Computed values

Ba2LaTaO6 (R-3)
functional: AM05
remark: doubtful: the cells may differ in a second way, such as a distortion that only some of them made, so their differences needn't come from the stated change
calculated band gap: 3.64 eV

Sc2TiNbGe2 (P-4m2), +1.5% biaxial strain in the (001) plane
functional: DFT-PBEsol
density of states within about 0.2 eV of the Fermi energy: 0.817 states/eV per atom
energy difference ΔE with respect to the unstrained lattice: 4.592 meV per atom
mean biaxial stress (tension positive): 3.055 GPa

LiGeN (Pnma)
functional: DFT-HSE06
calculated band gap: 3.46 eV

NiPd2Sn4 (Cm), (010)-plane biaxial strain: -3%
functional: MACE-MPA-0 (machine-learned potential)
energy difference ΔE with respect to the unstrained lattice: 14.00 meV per atom
mean biaxial stress (tension positive): -3.981 GPa

PbWO4 (I4_1/amd)
functional: DFT-r2SCAN
cell volume per atom: 17.4 Å3/atom
observed: PbWO4 (I41/a): volume = 14.99 Å³/atom (290 K, diffraction)

Hf2FeN (R-3m)
functional: DFT-PBEsol
density of states within about 0.2 eV of the Fermi energy: 0.415 states/eV per atom
mean carrier speed at the Fermi energy: 3.571 10⁵ m/s
spin polarisation near the Fermi level: -5.70 %
highest spin moment of any atom: 0.972 μ_B

C2H4FNS (P-1), at 2 GPa
functional: HSE06+D3
calculated band gap: 3.89 eV

LiCaLuF6 (P3)
functional: DFT-PBEsol
calculated band gap: 7.61 eV